DFT results

We ran HSE06 hybrid DFT on Al1 In1 Mo2 O8 (space group P-3m1) (+1% biaxial strain in the (0001) plane, other dimensions held) and found that its computed minimum direct band gap is 4.205 eV.
When Br5 Cs2 I1 Ti1 (space group I4mm) (+0.5% biaxial strain in the (110) plane) is calculated with HSE06 hybrid DFT, the computed minimum direct band gap is 2.398 eV.
We ran HSE06 hybrid DFT on Bi1 Cu1 S1 Si1 (space group R3m) and found that its computed minimum direct band gap is 1.162 eV.
We ran ωB97X on Ag1 Br3 Sn1 (space group P1) (on the lattice of AgSnCl3) and found that its computed minimum direct band gap is 7.485 eV.
We ran HSE06+D3 on B2 Cl3 I3 (space group Pm) (at 4.5 GPa) and found that its computed minimum direct band gap is 3.573 eV.
When Lu1 Na1 O2 (space group R3m) is calculated with HSE06 hybrid DFT, the computed minimum direct band gap is 5.186 eV.
We ran mTASK on Cd5 Mg1 Te6 (space group C222) (+1.5% shear strain between [010] and [001]) and found that its computed minimum direct band gap is 2.402 eV.
We ran PBE0-1/3 on Al4 As1 P2 Sb1 (space group Pmm2) (at 2 GPa) and found that its computed minimum direct band gap is 2.421 eV.
We ran B1WC on Cd1 Hf1 O3 (space group R-3) (on the lattice of CaHfO3) and found that its computed minimum direct band gap is 4.376 eV.
We ran LDA (VWN) on Cd1 Mg1 O4 Zn2 (space group I-4m2) (+3% biaxial strain in the (001) plane) and found that its computed minimum direct band gap is 1.817 eV.
We ran DFT-LDA on Cd2 Se3 Zn1 (space group P3m1) (-1% uniaxial strain along [0001]) and found that its computed minimum direct band gap is 0.488 eV. In the lab, unstrained Cd2 Se3 Zn1 (alloy, P63mc) shows a band gap of 1.99 eV (295 K, photoluminescence).
When Ag4 O3 S3 (space group P1) is calculated with r2SCAN meta-GGA, the computed minimum direct band gap is 0.324 eV.